{"formula": "NiMnSe2", "sg": "Pmc21", "xc": "r2SCAN+rVV10", "max. atomic moment [μ_B]": 4.15, "magnetization [T]": 0.40, "unsigned degree of spin polarisation at EF [%]": 100, "E(lowest non-FM order) − E(FM) [meV per magnetic atom]": 30}
{"formula": "Na2ThS3", "sg": "C2/c", "xc": "HSEsol", "calculated direct band gap [eV]": 3.36, "volumetric mass density [g/cm3]": 4.43, "energy above the convex hull of competing phases [meV per atom]": 8}
{"formula": "potassium tetrafluoroargentate(III)", "sg": "I4/mcm, #140", "xc": "r2SCAN+rVV10", "E_form [eV per atom]": -1.95}
{"formula": "TaHfSi", "sg": "P-62m, #189", "xc": "r²SCAN", "volumetric mass density [g/cm3]": 12.26, "energy above the convex hull of competing phases [meV per atom]": 100, "atomization energy per atom [eV per atom]": 6.97, "Fermi-level density of states [per eV per atom]": 0.89}
{"formula": "calcium stannate", "sg": "R-3, #148", "xc": "r2SCAN+U", "E_form [eV per atom]": -2.58}
{"formula": "Sc3Cu2Be13", "sg": "P6/mmm", "xc": "GGA-PBE", "E_form [eV per atom]": -0.18}
{"formula": "PdNiK2F6", "sg": "P4/mbm, #127", "case": "element: Pd", "xc": "r2SCAN+U+V", "mean U_LR (r2SCAN) [eV]": 5.02, "r2SCAN linear-response inter-site V averaged over the ligands [eV]": 1.44}
{"formula": "bunsenite (nickel oxide)", "xc": "r2SCAN+U", "volumetric mass density [g/cm3]": 6.78, "energy above the convex hull of competing phases [meV per atom]": -93, "observed": "density 6.72 g/cm³ (fcc)"}
{"formula": "AuBi2I", "sg": "R-3m", "case": "no spin", "xc": "r²SCAN", "volumetric mass density [g/cm3]": 9.42, "atomization energy per atom [eV per atom]": 2.48, "Fermi-level density of states [per eV per atom]": 0.30}
{"formula": "TlPdTb", "sg": "P-62m, #189", "xc": "GGA-PBE", "cell volume per atom [A^3/atom]": 22.8, "observed": "volume 21.80 Å³/atom (diffraction)"}
{"formula": "cobalt monoboride", "sg": "Cmcm, #63", "xc": "GGA-PBE", "net magnetic moment μ [μ_B/atom]": 0.00}
{"formula": "stannite copper cobalt germanium sulfide", "xc": "HSE", "calculated direct band gap [eV]": 1.92}
{"formula": "ditantalum silicide", "sg": "I4/mcm, #140", "xc": "GGA-PBE", "volumetric mass density [g/cm3]": 13.29, "energy above the convex hull of competing phases [meV per atom]": -2, "atomization energy per atom [eV per atom]": 7.50, "Fermi-level density of states [per eV per atom]": 0.52, "observed": "density 13.54 g/cm³ (X-ray)"}
{"formula": "InNi2Nb2", "sg": "P4_2/mnm, #136", "case": "no spin", "xc": "r²SCAN", "E_form [eV per atom]": -0.26}
{"formula": "Pt2Sr", "sg": "P6_3/mmc, #194", "xc": "r²SCAN", "volumetric mass density [g/cm3]": 13.19, "energy above the convex hull of competing phases [meV per atom]": 66, "atomization energy per atom [eV per atom]": 5.27, "Fermi-level density of states [per eV per atom]": 0.37, "observed": "Pt2Sr (Cu2Mg type (C15), Fd-3m): density 13.65 g/cm³"}
{"formula": "BeSrSi", "sg": "P-6m2, #187", "xc": "r²SCAN", "elastic shear modulus [GPa]": 49, "Young's modulus of elasticity [GPa]": 114}
{"formula": "Sc2La2SrO7", "sg": "I4/mmm, #139", "xc": "r²SCAN", "volumetric mass density [g/cm3]": 5.52, "energy above the convex hull of competing phases [meV per atom]": 41, "atomization energy per atom [eV per atom]": 6.78}
{"formula": "CrSrCl4", "sg": "I4/mcm, #140", "xc": "r2SCAN+rVV10", "volumetric mass density [g/cm3]": 3.08, "energy above the convex hull of competing phases [meV per atom]": 25, "atomization energy per atom [eV per atom]": 3.99}
{"formula": "Bi2PbO4Br2", "sg": "I4/mmm, #139", "xc": "r2SCAN+rVV10", "E_form [eV per atom]": -1.16}
{"formula": "NiFe3", "sg": "R-3m, #166", "case": "transition: Curie", "xc": "r2SCAN linear response, Monte Carlo", "TC (linear response) [K]": 1773}
{"formula": "Pb3S2I2", "sg": "C2/m, #12", "xc": "DD-r2SCANH with spin-orbit coupling", "energy by which the lowest direct gap exceeds the band gap with the DD-r2SCANH functional [eV]": 0.00}
{"formula": "Co2Cr3GeN", "sg": "Fd-3m, #227", "xc": "LDA", "volumetric mass density [g/cm3]": 8.56, "Fermi-level density of states [per eV per atom]": 1.09}
{"formula": "rhombohedral bismuth telluride", "xc": "r2SCAN+D4", "calculated direct band gap [eV]": 0.76, "observed": "smallest direct gap 0.18 eV"}
{"formula": "Pt2PdCl6", "sg": "P-1, #2", "xc": "r2SCAN+rVV10", "net magnetic moment μ [μ_B/atom]": 0.00}